Computed values

At the GGA-PBEsol level, LaNaSeTe (No. 160) shows a computed minimum direct band gap of 2.173 eV.
At the HSE06@PBE level, Y₃LaO₆ (No. 146) ((0001)-plane biaxial strain: +2.4%, cell clamped out of plane) shows a computed minimum direct band gap of 5.869 eV.
At the r²SCAN level, Al6P2As3Sb (Cm) shows a computed minimum direct band gap of 1.932 eV.
According to HSE06@PBE, a sheet of WTe2 (-1.6% uniaxial strain in its plane, at right angles to a shortest lattice vector) (remark: doubtful: the step to a band edge, which was taken from another method's bands, may not hold here) has a computed minimum direct band gap of 1.883 eV.
According to GGA-PBE, Y6ScInN8 (C2/m) (+1% biaxial strain in the (001) plane) has a computed minimum direct band gap of 0.685 eV.
According to MS2, ZrHfGe₂O₈ (No. 82) has a computed minimum direct band gap of 4.405 eV.
At the HSE06@PBE level, Ta₂LiRbO₆ (No. 38) ((001)-plane biaxial strain: -3%, cell clamped out of plane) shows a computed minimum direct band gap of 4.890 eV.
According to HSE06@PBE, defect chalcopyrite HgGa2S4 (I-4) (+1.5% biaxial strain in the (001) plane) has a computed minimum direct band gap of 2.637 eV. In experiments on unstrained HgGa2S4 (thiogallate, I-4), the smallest direct gap is 2.84 eV (300 K, optical).
According to GGA-PBE, LuNbO4 (Cmmm) has a computed minimum direct band gap of 2.347 eV.
According to PBE0@PBE, HgCd₅Te₆ (No. 156) has a computed minimum direct band gap of 1.508 eV.
At the PBE0@PBE level, Ga₃InSe₂S₂ (No. 156) (+3% [11̄00] uniaxial strain) shows a computed minimum direct band gap of 2.101 eV.
At the HSE level, Al3PAs2 (I-4m2) (on the lattice of Ga3PAs2) shows a computed minimum direct band gap of 2.558 eV.
At the GGA-PBE level, CdMg₂SrH₈ (No. 164) (remark: doubtful) shows a computed minimum direct band gap of 2.322 eV.
At the GW (G0W0@PBE) level, Al3PAsSb (P3m1) (+2% uniaxial strain along [11-20]) shows a computed minimum direct band gap of 1.004 eV.
At the PBE0@PBE level, PtZrS₄ (No. 10) shows a computed minimum direct band gap of 2.213 eV.
At the GGA-PBE level, Ti₂SrBaO₆ (No. 123) (cell parameters taken from BaCaTi₂O₆) shows a computed minimum direct band gap of 2.113 eV. In the lab, Ti2SrBaO6 (alloy, Pm-3m) shows a smallest direct gap of 3.96 eV (film, optical transmittance).
According to GGA-PBE, YNbO4 (P2/c) has a computed minimum direct band gap of 3.703 eV. When YNbO4 (monoclinic fergusonite, C2/c) is measured, the band gap is 4.56 eV (powder, 300 K, diffuse reflectance).
According to GGA-PBEsol, w-BN (P63mc) (-1% uniaxial strain along [11-20]) has a computed minimum direct band gap of 8.197 eV. Experimentally, BN (hexagonal layered, P63/mmc) has a smallest direct gap of 6.36 eV (film, 300 K, photocurrent excitation spectroscopy).
According to revPBE+D3(BJ), a nanosheet of GeC (εxx = +1.6%, other strain components zero, x ∥ shortest lattice vector) has a computed minimum direct band gap of 2.116 eV.
At the GGA-PBE level, MgZnSSe (P3m1) (+1% biaxial strain in the (0001) plane) shows a computed minimum direct band gap of 1.635 eV.
According to GGA-PBE, SnGe₂Te₃ (No. 8) (biaxially strained by -3% in the (100) plane) has a computed minimum direct band gap of 0.364 eV.
According to PBE0, Pb2ScBiO6 (P4/mmm) (at 6 GPa) has a computed minimum direct band gap of 1.753 eV.
At the HSE level, Cr₃WO₁₂ (No. 6) shows a computed minimum direct band gap of 2.540 eV.
At the HSE level, CdZnSSe (P3m1) (on the lattice of HgZnSSe) shows a computed minimum direct band gap of 1.681 eV. In the lab, Cd0.5Zn0.5S0.5Se0.5 (wurtzite, P63mc) shows a band gap of 2.43 eV (film, 300 K, optical transmission).